Ga2Te5 (I4/m) by DD-RSH-CAM => computed widest gap near the Fermi level 1.605 eV, computed gap between filled and empty levels 1.605 eV [experimental value: Ga2Te5 (I4/m): smallest direct gap 1.36 eV (film, optical absorption corrected for scattering)]
Hf<sub>3</sub>S<sub>4</sub>Se<sub>2</sub> (No. 157) by HSE06+D3(BJ) => computed widest gap near the Fermi level 1.639 eV, computed gap between filled and empty levels 1.639 eV
chalcopyrite cadmium silicon diarsenide, substitutional ruthenium on the silicon site (Ru<sub>Si</sub>), substitution level 1/8 by HSE06 => computed widest gap near the Fermi level 0.979 eV, computed gap between filled and empty levels 0.979 eV [experimental value: undoped CdSiAs2 (chalcopyrite, I-42d): band gap 1.55 eV]
Mg<sub>2</sub>HgZnTe<sub>4</sub> (No. 115), substitutional gallium on the zinc site (Ga<sub>Zn</sub>), substitution level 1/4 by r2SCAN (remark: doubtful) => computed widest gap near the Fermi level 0.907 eV
K<sub>2</sub>GeSe<sub>3</sub> (No. 2) by r2SCAN => computed widest gap near the Fermi level 2.072 eV, computed gap between filled and empty levels 2.072 eV
HfTi<sub>3</sub>Si<sub>2</sub>C<sub>6</sub> (No. 156) by HSE12s => computed widest gap near the Fermi level 1.548 eV, computed gap between filled and empty levels 1.548 eV
AgBiSF<sub>2</sub> (No. 63), substitutional tellurium on the sulfur site (Te<sub>S</sub>), substitution level 1/6 by HSE06 => computed widest gap near the Fermi level 3.112 eV, computed gap between filled and empty levels 3.112 eV
Sr<sub>2</sub>B<sub>2</sub>S<sub>5</sub> (No. 1), neutral strontium monovacancy (V<sub>Sr</sub>) (10-fold site), 36-atom host supercell by vdW-DF2 => computed widest gap near the Fermi level 2.575 eV, computed gap between filled and empty levels 0.000 eV